DFT results

Compound & Symmetry & Case & Theory & Remark & Result & experiment \\
\hline
LaPt₂Si & R3̄m & - & PW91 & - & formation energy per atom -1.0 eV per atom & - \\
LaTaO4 & P-4m2 & on the lattice of LuTaO4 & DFT-PBE & doubtful & directionally averaged hole effective mass (harmonic mean) 1.107 m0 & - \\
B2 CaPd & - & - & DFT-PBEsol & doubtful & Fermi-surface average of v_F 6.386 10⁵ m/s & - \\
L10 FeNi & P4/mmm & -1% uniaxial deformation along [110] & DFT (LDA) & - & theoretical band gap E_g 0.0 eV & - \\
GeZrO3 & Amm2 & - & MS2 & - & theoretical minimum direct band gap 3.139 eV & - \\
α-cristobalite SiO₂ & P4₁2₁2 & - & DFT-PBEsol & - & volume per atom 15 Å³ per atom & volume = 14.36 Å³/atom (301 K, diffraction) \\
Sn₅C₃ & Cm & - & PET-OMat-S (machine-learned potential) & - & lowest zone-center optical phonon frequency (negative if imaginary) 28.80 cm⁻¹ & - \\
CuZnTi₂O₆ & R3 & - & DFT-PBE & - & ρ_calc 5.043 g cm⁻³; average nearest-neighbor distance ⟨d_NN⟩ 1.908 Å; lattice parameter a 5.115 Å; cell parameter along the c axis 13.98 Å; mean distance between the titanium site and the 6 closest atoms 2.011 Å & - \\
tetragonal MoSi₂ & - & P = 6 GPa & DFT-PBEsol & - & average DOS within approximately ±0.2 eV of the Fermi level 0.087 states/eV per atom & - \\
GeSi2N4 & P21/m & +2% uniaxial strain along [010], other dimensions held & DFT-PBEsol & - & directionally averaged hole effective mass (harmonic mean) 1.074 m0; longitudinal stress in uniaxial tension (+) or compression (−) 9.265 GPa & - \\
TiVCN & R3m & - & DFT (r2SCAN) & - & volume per atom 9 Å³ per atom & - \\
PbGeO₂ & Cmc2₁ & - & MACE-MPA-0 (machine-learned potential) & - & formation energy per atom -1.2 eV per atom & - \\
ZrSi₂O₆ & C222 & P = 1.5 GPa & DFT-PBEsol & - & volume per atom 17 Å³ per atom & - \\
ZrWNi & Imma & spins alternating (010) planes & DFT (r2SCAN) & - & net magnetization 0.0 μB/atom & - \\
LaIn₂N₃ & P3̄m1 & - & DFT (r2SCAN) & - & G_H 64.72 GPa; polycrystalline Young's modulus (Hill) 170.3 GPa; elastic stiffness c11 251.6 GPa; elastic stiffness c12 112.4 GPa; elastic stiffness c13 94.37 GPa & - \\
AlBNP & P-6m2 & - & rVV10 & - & volume per atom 16 Å³ per atom & - \\